{"formula": "MnInO3", "sg": "R3", "case": "at 4 GPa", "xc": "DFT (PBE)", "net magnetization [Bohr magnetons per atom]": 0.20}
{"formula": "FeF3 (iron fluoride)", "sg": "No. 221", "case": "+1.6% (001) biaxial strain, out-of-plane dimension fixed", "xc": "DFT-LDA", "net magnetization [Bohr magnetons per atom]": 1.23}
{"formula": "Li8O3S", "sg": "No. 111", "xc": "PBEsol0", "computed minimum direct band gap [eV]": 4.463}
{"formula": "Dy-Fe-Co compound DyFeCo4", "sg": "No. 187", "xc": "LAK", "spin polarization ratio near the Fermi energy [%]": -80.44, "largest local spin magnetic moment μ_spin [Bohr magnetons]": 4.287}
{"formula": "InGaSe2 (indium gallium selenide)", "sg": "No. 160", "case": "(0001) plane strained biaxially by +2%", "xc": "PET-OMat-S+D3(BJ) (machine-learned potential)", "average volume per atom [Å^3/atom]": 27.5}
{"formula": "WNbS4", "case": "sheet", "xc": "DFT (PBE)", "density of states within about 0.2 eV of the Fermi energy [states/eV per atom]": 0.444}
{"formula": "LuNbO4 (lutetium niobium oxide)", "sg": "No. 115", "xc": "DFT (PBE)", "average volume per atom [Å^3/atom]": 11.6}
{"formula": "wurtzite GaP", "sg": "P63mc", "xc": "DFT (PBEsol)", "computed minimum direct band gap [eV]": 1.269, "experiment": "GaP (P63mc): band gap = 2.19 eV (nanostructure, film, 10 K, photoluminescence excitation)"}
{"formula": "W-Nb compound WNb", "sg": "No. 65", "xc": "DFT (PBE)", "average volume per atom [Å^3/atom]": 16.9}
{"formula": "CuAlF4 (copper aluminum fluoride)", "sg": "No. 65", "xc": "GW (G₀W₀@LDA)", "computed minimum direct band gap [eV]": 3.509}
{"formula": "MgCdZn4O6 (magnesium cadmium zinc oxide)", "sg": "No. 10", "xc": "DFT (PBE)", "remark": "doubtful: it includes the strain energy of another functional's geometry", "E_f [eV atom⁻¹]": -1.42}
{"formula": "W-Mo compound W3Mo", "sg": "No. 10", "case": "-1.5% strain applied along the [100] axis", "xc": "SevenNet-l3i5 (machine-learned potential)", "strain energy [meV/atom]": 2.655, "uniaxial stress σ (positive in tension) [GPa]": -3.551}
{"formula": "Cs2CuBiF6 (cesium copper bismuth fluoride)", "sg": "No. 123", "xc": "PBE+D3", "remark": "doubtful: it includes the strain energy of another functional's geometry", "E_f [eV atom⁻¹]": -2.27}
{"formula": "WReSe2Te2", "sg": "No. 187", "xc": "LAK", "density of states within about 0.2 eV of the Fermi energy [states/eV per atom]": 0.482}
{"formula": "In4Al2P5Sb", "sg": "No. 6", "case": "-4.5% strain applied along the [001] axis", "xc": "DFT (PBE)", "remark": "doubtful: it includes the strain energy of another functional's geometry", "strain energy [meV/atom]": 25.57}
{"formula": "SnGeSe4", "sg": "No. 164", "case": "-1.2% strain applied along the [0001] axis", "xc": "rev-vdW-DF2", "computed bandgap [eV]": 0.00}